Computed values

Mo3WO12 in P4
functional: MACE-MPA-0 (machine-learned potential)
volume: 14 Å3/atom

Lu2C3N6 in R-3c, +1.6% uniaxial strain along [1-100]
functional: r2SCAN meta-GGA
volume: 15 Å3/atom
expt.: unstrained Lu2C3N6 (R-3c): volume = 15.13 Å³/atom (293 K, diffraction)

Co3 Ge1 Mn3 Si2 Zr3 in Imm2
functional: DFT (PBEsol)
volume: 13 Å3/atom

caesium hexachloroantimonate in R-3
functional: PBEsol+D3(BJ)
volume: 27 Å3/atom

LaTi2Zn in P4/mmm
functional: MS-PBEl
volume: 20 Å3/atom

magnesium monosulfide in P6_3mc, relaxed from P63mc
functional: DFT-LDA
volume: 22 Å3/atom
expt.: MgS (Fm-3m): volume = 17.61 Å³/atom (diffraction)

Zr2GaP in R-3m
functional: BLYP
volume: 20 Å3/atom

CuAl2-type Ta2Ni, (100)-plane biaxial strain: -2%
functional: DFT (PBEsol)
volume: 15 Å3/atom
expt.: unstrained Ta2Ni (I4/mcm): volume = 15.55 Å³/atom (diffraction)

As2 Bi1 Sb1 in R3m, under uniaxial strain of -0.5% in the [1-100] direction
functional: DFT-LDA
volume: 27 Å3/atom

Au2 Ge1 Sb1 in R-3m
functional: r2SCAN meta-GGA
volume: 21 Å3/atom

rhombohedral BaTiO3 in R3m, at 8 GPa
functional: rigid-ion Morse (force field)
volume: 12 Å3/atom
expt.: BaTiO3 (R3m) at ambient pressure: volume = 12.83 Å³/atom (diffraction)

Pb3 Se2 Sn2 Te3 in R3m, under uniaxial strain of -1.6% in the [1-100] direction
functional: DFT (PBEsol)
volume: 30 Å3/atom

SnHfO3 in R3m, started as R3m
functional: DFT-LDA
volume: 14 Å3/atom

Cu1 Hf8 Rh2 Ru1 in I4/mmm
functional: SOGGA11
volume: 19 Å3/atom

Al1 Co4 Si3 in Im-3m
functional: HSE06 hybrid DFT
volume: 11 Å3/atom

Sc1 Sn2 Zr3 in P-4m2
functional: MACE-MPA-0 (machine-learned potential)
volume: 23 Å3/atom